1. Cl6 Mo1 Tl2 [I4/mmm]: r2SCAN+rVV10 ρ 5.12 g/cm3, formation energy with respect to competing phases -67 meV/atom, atomization energy per atom 3.34 eV atom⁻¹
2. LaAlGe [I41md]: PBE mean atomic volume 24 Å³ per atom [experimental value: volume = 23.23 Å³/atom (diffraction)]
3. Be1 Co6 Re6 [R-3m]: r2SCAN ρ 15.57 g/cm3, atomization energy per atom 5.94 eV atom⁻¹, N(EF) 0.99 per eV per atom
4. As2 Ba1 Be1 Zn1 [P4/nmm]: r2SCAN ρ 5.60 g/cm3, formation energy with respect to competing phases 30 meV/atom, atomization energy per atom 3.39 eV atom⁻¹
5. Gd1 Pt3 Si1 [P4mm]: r2SCAN ρ 14.33 g/cm3, formation energy with respect to competing phases -45 meV/atom, atomization energy per atom 6.29 eV atom⁻¹, N(EF) 0.49 per eV per atom
6. RbAuF6 [R-3]: r2SCAN+rVV10 mean atomic volume 15 Å³ per atom
7. C6 Cd1 Cu2 K2 N6 [C2/m]: r2SCAN mean atomic volume 18 Å³ per atom
8. Cu3 Ge1 Mn2 [P6₃/mmc]: r2SCAN enthalpy of formation -0.1 eV atom⁻¹
9. Ba1 Ga1 K1 Te5 [I4/mcm]: r2SCAN+rVV10 ρ 5.66 g/cm3, formation energy with respect to competing phases 27 meV/atom, atomization energy per atom 3.27 eV atom⁻¹
10. F12 Li3 Mn2 Ni1 [I4₁md]: r2SCAN+U mean atomic volume 11 Å³ per atom
11. Rb6AlSb3 [P21/m]: HSE06 computed Eg^dir 1.05 eV
12. As30 Sb8 Si16 Te9 [P-3], nonmagnetic calculation: r2SCAN+rVV10 bulk modulus B 31 GPa